Calculated properties

At the DFT-PBE level, seifertite (SiO2) (Pbcn) (at 8 GPa) shows a crystal density of 4.279 g cm⁻³, a mean nearest-neighbor separation of 1.774 Å and a shortest Si–X distance (X any atom) of 1.774 Å. As measured, SiO2 (seifertite, Pbcn) at ambient pressure has a density of 4.3 g/cm³.
At the PBE+D3(BJ) level, VPtS₄ (P2/m, no. 10) shows a calculated energy band gap of 0.00 eV.
At the PBE+D3(BJ) level, ordered AsSbSe₀.₅Te₂.₅ (Pm, no. 6) ((001) in-plane biaxial strain of +0.5%) (remark: doubtful: the k-points may have missed a band edge, or a crossing of bands) shows a calculated energy band gap of 0.15 eV.
According to DFT-PBE, NaCu₃F₇ (C2/c, no. 15) (remark: doubtful) has a volume per atom of 12.8 Å3/atom. Experiment gives NaCu3F7 (C2/c) a volume of 12.06 Å³/atom (diffraction).
According to DFT-PBEsol, barium aluminum tantalate (P4/mmm, no. 123) (sheared by +1.8% between the [100] and [001] axes) has a calculated Eg^dir of 1.261 eV.
At the MACE-MPA-0 (machine-learned potential) level, BaCa₂PbS (P4/mmm, no. 123) shows a C44 of 7.90 GPa.
According to WC, orthorhombic iridium monosilicide has a density of states within about 0.2 eV of the Fermi energy of 0.372 states/eV per atom.
According to DFT-PBE, GaVC₂ (P3m1, no. 156) (uniaxial [0001] strain of -2.25%, laterally clamped) has a directional harmonic mean hole mass ⟨1/mh*⟩⁻¹ of 0.723 m_e and a uniaxial normal stress (compression negative) of -5.939 GPa.
According to LAK, manganese bismuth (P6₃/mmc, no. 194) has a density of states within about 0.2 eV of the Fermi energy of 0.368 states/eV per atom, an average Fermi velocity of 6.349 10⁵ m/s, a degree of spin polarisation around EF of 1.73 % and a maximum atom-resolved spin moment of 3.981 μB. When it is measured, the ordered moment is 3.5 μB (single crystal, for Mn, 300 K, single-crystal neutron diffraction).
According to MS2, ferroelectric orthorhombic hafnia (remark: doubtful: it includes the strain energy of another functional's geometry) has a structural energy difference relative to the P21/c form of 21.90 meV atom⁻¹.
At the DFT-PBEsol level, W₂MoN₃ (P6̄m2, no. 187) ((0001) in-plane biaxial strain of +1%) shows a length of lattice vector a of 2.872 Å, a c-axis lattice parameter of 8.531 Å, a crystal density of 13.78 g cm⁻³, a mean nearest-neighbor separation of 2.163 Å, a shortest bond length from W to its first coordination sphere of 2.141 Å and a maximum first-shell W–neighbour separation r_max of 2.188 Å.
At the DFT-PBE level, ordered Cd₀.₅Zn₀.₅Se₀.₅Te₀.₅ (Pmm2, no. 25) ((100) in-plane biaxial strain of -2.4%) shows a length of lattice vector a of 4.432 Å, a cell length b of 4.282 Å, a c-axis lattice parameter of 6.069 Å, a crystal density of 5.542 g cm⁻³, a mean nearest-neighbor separation of 2.593 Å and a shortest bond length from Zn to its first coordination sphere of 2.542 Å.